First-principles data

As measured, AgSbTe2 (P4/mmm) has a volume of 27.91 Å³/atom (293 K, diffraction). Within r2SCAN+rVV10, AgSbTe₂ (silver antimony telluride) (R-3m, rhombohedral) is found to have a volume of 27.8 Å³/atom.

Within HSE, Cs2Ti4O9 (C2/m) is found to have a theoretical band gap of 4.75 eV.

Bi6MoO12 (R-3) was studied in HSE, where its least vertical distance from the electrons' band to the next, near its edge, in HSE06, up to 5 eV equals 0.28 eV.

K2 O8 Pb1 Se2 (R-3m, rhombohedral) was studied in r2SCAN+rVV10, where its bulk modulus equals 51 GPa.

Within HSE06+TS (on r2SCAN+rVV10's structures), PbCN₂ (lead cyanamide) (Pnma, orthorhombic) (scheme: MBD-FI, parts: layers) is found to have an exfoliation energy in HSE06+TS of 22.1 meV/Å².

Al15 O48 Pt1 W8 (C2, monoclinic) was studied in HSE (remark: the magnetic order is undecided), where its largest atomic moment equals 0.40 μB and its magnetisation equals 0.02 T.

Within RPBE, Mo1 Si1 Zr1 (Pnma, orthorhombic) is found to have an adsorption energy of H by RPBE of -0.93 eV.

a (100)-oriented Al1 Ir1 Y1 surface (Pnma, orthorhombic) was studied in r²SCAN, where its work function equals 2.84 eV.

a (11-23)-oriented Pd20 Sb7 surface (R-3, rhombohedral) was studied in r2SCAN+rVV10, where its surface energy equals 1.49 J/m2.

Ag1 Bi1 Ca1 (P6₃/mmc, hexagonal) was studied in r²SCAN, where its shear modulus equals 21 GPa and its Young's modulus equals 54 GPa.

Within HSE, As2 Ga4 Ge1 S1 (I-42m, tetragonal) is found to have a theoretical band gap of 1.54 eV.

Within the study of adsorption in BEEF-vdW (on RPBE's structures), a (010)-oriented Au3 Sr4 Zn1 surface (Pmm2, orthorhombic) (slab: large) is found to have a spread of the adsorption energy of COOH over BEEF-vdW's ensemble of 0.28 eV, a spread of the adsorption energy of HCOO over BEEF-vdW's ensemble of 0.35 eV and a spread of the adsorption energy of COOH less that of HCOO over BEEF-vdW's ensemble of 0.11 eV.

Within G₀W₀@r2SCAN, before the exciton, calcite-type indium borate (R-3c, rhombohedral) is found to have a theoretical band gap by G0W0, before the exciton of 5.56 eV.

a (11-20)-oriented 10H-zinc sulphide surface was studied in RPBE, where its adsorption energy of H by RPBE equals 1.87 eV.

As23 Ir8 S1 (Pm, monoclinic) was studied in r²SCAN, where its largest atomic moment equals 0.23 μB, its magnetisation equals 0.00 T and its lead of parallel spins over the best other order equals -2 meV per magnetic atom.

Within r²SCAN, Ge1 Sn1 Te2 (R3m, rhombohedral) (no spin) is found to have a theoretical least direct gap of 0.72 eV.

When SbSiTe3 (R-3) is measured, the band gap is 0.6 eV (powder, optical absorption edge). Within HSE, SbSiTe3 (R-3) is found to have a theoretical band gap of 0.92 eV.

The (01-12) surface of Mg7Ag2 (P-3m1) was studied in r²SCAN, where its work function equals 3.63 eV.

a (102)-oriented Ga2 S1 Si1 surface (I-42d, tetragonal) was studied in r2SCAN+rVV10, where its surface energy equals 0.95 J/m2.

ScHfN (P3m1) was studied in r²SCAN (remark: the magnetic order is undecided), where its largest atomic moment equals 0.11 μB, its magnetisation equals 0.08 T and its size of the spin polarisation at Fermi level equals 56 %.

Within r2SCAN+rVV10, S8 Ta5 (C2/m, monoclinic) is found to have a largest atomic moment of 0.23 μB, a magnetisation of 0.00 T, a size of the spin polarisation at Fermi level of 0.00 % and a lead of parallel spins over the best other order of -6 meV per magnetic atom.

In the lab, Al2O3 (phase not stated) shows a band gap of 8.7 eV. Al₂O₃ (aluminum oxide) (Cc, monoclinic) was studied in G₀W₀@r2SCAN, where its theoretical band gap by G0W0 equals 7.41 eV.

K16GeSi7Se8S16 (Cm) was studied in HSE, where its theoretical band gap equals 3.33 eV.

Within r2SCAN, without spin-orbit coupling, over all directions, alpha-Ga4GeO8 (C2/m) is found to have a mean electron mass of 0.29 m_e.